- Tl₂ZrBr₅I (space group No. 107), constrained to the Cs₂ZrBr₅I lattice: PET-MAD-S 1.6 (machine-learned potential) (remark: without LO-TO splitting) maximum zone-center phonon frequency (no LO-TO splitting) 213 cm-1
- RuRh2Pt (space group I-4m2), +1.5% uniaxial strain along [001], other dimensions held: DFT-HSE06 calculated Eg 0.00 eV
- L12 Mn₃Ge (space group No. 221): DFT-r2SCAN mean density of states in a window of roughly ±0.2 eV centred on EF 0.610 states/eV per atom, average electron speed at the Fermi level 2.892 10⁵ m/s, spin polarization ratio near the Fermi energy -42.54 %, highest spin magnetic moment among all atomic sites 3.245 μ_B; vs measured: ordered moment 0.87 μB (powder, for Mn, saturation magnetisation per Mn)
- Mg₂VI₆ (space group No. 162): HSE06+D3 calculated Eg 3.89 eV